First-principles data

When orthorhombic GeHf3O8 (Cmmm) is calculated with PBE, the volume is 12.0 Å³ per atom.
We ran r²SCAN+rVV10 on orthorhombic selenium (Pmma) and found that its volume is 23.8 Å³ per atom. Measurements on Se (P21/c) find a volume of 30.13 Å³/atom (diffraction).
When tetragonal Y2PdInSn4 (P4/mmm) (-3% [110] uniaxial strain) is calculated with PBEsol, the volume is 22.7 Å³ per atom.
When trigonal MgHgZn2S4 (P3m1) (P3m1-type order, 40% pairs of dissimilar atoms) is calculated with SevenNet-l3i5 (machine-learned potential), the volume is 22.6 Å³ per atom.
We ran PBE on orthorhombic GeSi2O6 (C222) (-1% equibiaxial strain in (001)) and found that its volume is 14.7 Å³ per atom.
We ran LDA on monoclinic Mo2S3Se (P2_1/m) (-1.2% equibiaxial strain in (001)) and found that its volume is 17.3 Å³ per atom.
We ran r²SCAN+D3(BJ) on hexagonal In4SeS3 (P-6m2) and found that its volume is 27.2 Å³ per atom.
When orthorhombic aluminum tantalate (Cmc2_1) (at 5 gigapascals) is calculated with PET-OMat-S (machine-learned potential), the volume is 11.8 Å³ per atom. Measurements on AlTaO4 (C2/m) at ambient pressure find a volume of 11.73 Å³/atom (diffraction).
We ran PBEsol on Hf2Au (I4/mmm) (+1.5% biaxial strain in the (001) plane) and found that its volume is 20.0 Å³ per atom. Experiment gives unstrained Hf2Au (I4/mmm) a volume of 20.19 Å³/atom (diffraction).
We ran LDA on cubic PtHg2 (Fm-3m) and found that its volume is 21.1 Å³ per atom. Measurements on PtHg2 (P4/mmm) find a volume of 21.33 Å³/atom (diffraction).
When cubic cesium tin(IV) iodide (Fm-3m) is calculated with PBEsol, the volume is 42.8 Å³ per atom. Measurements on it find a volume of 43.67 Å³/atom (293 K, diffraction).
We ran AM05 on LiTaO3 (Pm-3m) and found that its volume is 12.2 Å³ per atom. In the lab, LiTaO3 (R3c) shows a volume of 10.56 Å³/atom (diffraction).
When 1T-vanadium ditelluride (P-3m1) (+1% [0001] uniaxial strain) is calculated with PBE+D3(BJ), the volume is 23.4 Å³ per atom. Experimentally, unstrained VTe2 (C2/m) has a volume of 24.47 Å³/atom (diffraction).
We ran r²SCAN on Li2AgSb (Cmcm) (+1.6% biaxial strain in the (001) plane) and found that its volume is 21.2 Å³ per atom. Experiment gives unstrained Li2AgSb (F-43m) a volume of 17.83 Å³/atom (diffraction).
We ran r²SCAN on Na4LiBr5 (I4/mmm) (+1% uniaxial strain along [001]) and found that its volume is 25.4 Å³ per atom.
When HfWO4 (I-4m2) is calculated with LDA, the volume is 12.0 Å³ per atom.